Computed values

With r2SCAN+U, we obtain for FFeLiO4V (space group P-1, triclinic) a volume of 12.0 A^3/atom.
With DFT-r2SCAN, we obtain for IrLaOsP (space group P4/nmm, tetragonal) a heat of formation of -0.47 eV per atom.
Calculations on Br2ClV (space group Fddd, orthorhombic) with r2SCAN+U yield a magnetic moment of 0.00 μB/atom.
Calculations on Br5LaTeTh (space group Pm, monoclinic) with DFT-HSE06 yield a calculated VBM–CBM gap of 2.85 eV.
Calculations on CrCl2·2H2O (space group C2/m, monoclinic) with r2SCAN+U+rVV10 yield a volume of 12.5 A^3/atom.
With DFT-r2SCAN, we obtain for Ag3O4 (space group P21/c) (remark: the magnetic order is undecided) a magnetic moment of 0.09 μB/atom.
Calculations on BaPb2Cl6 (space group P-6) with r2SCAN+rVV10 yield a volume of 26.1 A^3/atom.
With DFT-HSE06, we obtain for high-pressure cubic palladium difluoride a calculated VBM–CBM gap of 3.01 eV.
Calculations on CaF4S2Y2 (space group I4/mmm, tetragonal) with DFT-r2SCAN yield a volume of 15.3 A^3/atom.
With DFT-PBEsol, we obtain for Sc3Ti2Sb3 (space group P63/mcm) a calculated VBM–CBM gap of 0.00 eV.
Calculations on MgO4PbSi (space group P1, triclinic) with DFT-PBE yield a volume of 15.9 A^3/atom.
Calculations on CrMn2O6Re (space group R3, rhombohedral) with r2SCAN+U yield a volume of 10.8 A^3/atom.
With r2SCAN0, we obtain for K2PtCl6-type rubidium hexachlorohafnate a heat of formation of -2.34 eV per atom.
With DFT-PBE, we obtain for Mg2RuH6 (space group Fm-3m) a crystallographic density D_x of 3.54 g/cc, a ΔE vs. competing phases of -73 meV per atom and an E_coh per atom of 2.93 eV per atom.
With DFT-r2SCAN, we obtain for As9Ni2Th9 (space group I4/mmm, tetragonal) a crystallographic density D_x of 9.56 g/cc, a ΔE vs. competing phases of 84 meV per atom, an E_coh per atom of 5.81 eV per atom and a density of states at the Fermi energy of 0.63 per eV per atom.
With r2SCAN+rVV10, we obtain for Te2TlY (space group P-3m1, trigonal) a calculated minimum direct band gap of 1.69 eV.
With r2SCAN+D4, we obtain for ClCuSeTe (space group P2_1/c, monoclinic) a calculated minimum direct band gap of 1.07 eV.
Calculations on InBr3 (space group C2/m) with r2SCAN+rVV10 yield a volume of 30.9 A^3/atom. In experiments on it, the volume is 30.33 Å³/atom (diffraction).
Calculations on hematite (diiron trioxide) with r2SCANh yield a volume of 10.0 A^3/atom. When it is measured, the volume is 10.06 Å³/atom (diffraction).
With DFT-r2SCAN, we obtain for ThIr2As2 (space group P4/nmm) a crystallographic density D_x of 13.76 g/cc, a ΔE vs. competing phases of 34 meV per atom, an E_coh per atom of 6.05 eV per atom and a density of states at the Fermi energy of 0.29 per eV per atom.
With r2SCAN+rVV10, we obtain for Mg2In2Se5 (space group P1) a heat of formation of -1.01 eV per atom.
With G0W0 from r2SCAN, we obtain for zinc blende cadmium monosulfide (space group F-43m, cubic) a calculated E_g,dir − E_g (G0W0, no excitonic effects) of 0.00 eV.
With DFT-HSE06, we obtain for Cu2NaSe4V (space group Ama2, orthorhombic) a calculated minimum direct band gap of 1.53 eV.
Calculations on CuPa2Tc (space group Fm-3m, cubic) with DFT-r2SCAN yield a heat of formation of 0.02 eV per atom.
With DFT-HSE06, we obtain for Au2Lu3O6Rb (space group R-3m, rhombohedral) a calculated VBM–CBM gap of 3.60 eV.
With DFT-PBE, we obtain for Ba3S5Ti (space group I4/mcm, tetragonal) a calculated VBM–CBM gap of 1.47 eV.
With DFT-r2SCAN, we obtain for Na2NiS2 (space group Ibam, orthorhombic) a heat of formation of -0.93 eV per atom.
With r2SCAN+rVV10, we obtain for BiI3O3Sr3 (space group R-3, rhombohedral) a volume of 37.6 A^3/atom.
Calculations on CaNaO4Sb (space group P2_1, monoclinic) with DFT-r2SCAN yield a heat of formation of -2.19 eV per atom.
Calculations on As2Ba3O12Tc3 (space group P31m, trigonal) with DFT-r2SCAN yield a volume of 14.4 A^3/atom.
Calculations on MnO6Ti2Zn (space group R3, rhombohedral) with DFT-r2SCAN yield a magnetic moment of 0.00 μB/atom.
With r2SCAN+rVV10, we obtain for NbKrBr5 (space group P-1) a heat of formation of -0.88 eV per atom.